crystal & space group & case & experiment & theory & remark & result \\
\hline
intermetallic Nb7Mo & I4/mmm & - & - & PET-MAD-S 1.6 (machine-learned potential) & without LO-TO splitting & highest Γ-point phonon frequency 197 1/cm \\
V3Si (trivanadium silicide) & Pm-3m & - & V3Si (Pm-3n): volume 13.30 Å³/atom (diffraction) & MS-B86bl & - & volume per atom 13.1 A^3/atom \\
V3CN2 & Immm & - & - & PBEsol & without LO-TO splitting & highest Γ-point phonon frequency 702 1/cm \\
Bi4As2Se3O & Cm & - & - & r²SCAN & - & electron band mass 0.24 m_e \\
intermetallic HfZn & P4/mmm & in the TiZn lattice & - & PBEsol & - & phonon-limited in-plane resistivity ρ_ab at 300 K 10.21 μΩ cm; c-axis electron-phonon resistivity at 300 K 22.16 μΩ cm; λ_e-ph 0.512; mean free path of electrons at 300 K 6.439 nm \\
intermetallic HfTaWMo & Cmm2 & in the TiTaWMo lattice & - & r²SCAN & - & electrical resistivity at 300 K 13.6 μΩ cm \\
Al2B2PAs3 & Cm & - & - & PBEsol+D3 & - & harmonic average of the effective mass of holes over crystal directions 0.286 m_e \\
CoAgTe4 & P2/m & at 1 GPa & - & r²SCAN & - & electronic density of states near the Fermi level (within about 0.2 eV) 0.414 states/eV per atom \\
GaNbO4 (gallium niobate) & I-4 & uniaxially strained by +2% along [110], zero transverse strain & - & evGW0@PBEsol & - & calculated minimum direct band gap 7.293 eV \\
NaLiSeO4 & I-4 & - & - & r²SCAN+D3(BJ) & - & calculated band gap 4.94 eV \\
KYSeTe & R3m & - & - & r²SCAN & - & crystal density 4.305 g cm⁻³; mean distance to the closest neighbouring atom 3.065 Å; a-axis length 4.338 Å; unit cell dimension c 23.75 Å; mean bond length between the K site and its 6 nearest neighbours 3.410 Å \\
YNbO4 (yttrium niobate) & Cmmm & - & YNbO4 (C2/c): volume 12.36 Å³/atom (diffraction) & HSE06 & - & volume per atom 13.1 A^3/atom \\
SO2 & C2/c & - & - & HSE06+D3(BJ) & doubtful: it relaxed to a cell whose proportions differ from the given one's by over 8% & lowest optical-branch frequency at the BZ center (negative for an imaginary mode) -189.5 1/cm \\
HgZnTe2 (mercury zinc telluride) & Cm & - & - & r²SCAN & - & volume per atom 31.8 A^3/atom \\
TiGeO4 & P2/c & - & - & PBEsol & - & volume per atom 9.7 A^3/atom \\
NaAgO2 (sodium silver oxide) & C2/c & - & - & HSE06 & - & mean bond length between the Na site and its 6 nearest neighbours 2.492 Å \\